Simulation summary

| Compound | Space group | Case | Method | Calculated width of the largest electronic gap close to EF [eV] | Calculated E_gap (HOMO-LUMO) [eV] | experimental value |
|---|---|---|---|---|---|---|
| tetragonal Ba3In2O6 | I4/mmm | Tl_In center, 1 in 6 | HSE | 1.568 | 1.568 | undoped Ba3In2O6 (tetragonal, I4/mmm): band gap = 2.8 eV (powder) |
| orthorhombic Cd5ZnS4Se2 | Pmm2 | Hg_Cd center (next to 2 S and 2 Se), 1 in 20 | DD-RSH-CAM | 2.305 | 2.305 | - |
| rhombohedral Tl2O | R-3m | neutral V_Tl center (site 1 of 2), 24-atom cell | mTASK | 0.886 | 0.377 | - |
| orthorhombic CsNaTiO3 | Cmcm | - | AM05 | 3.508 | 3.508 | - |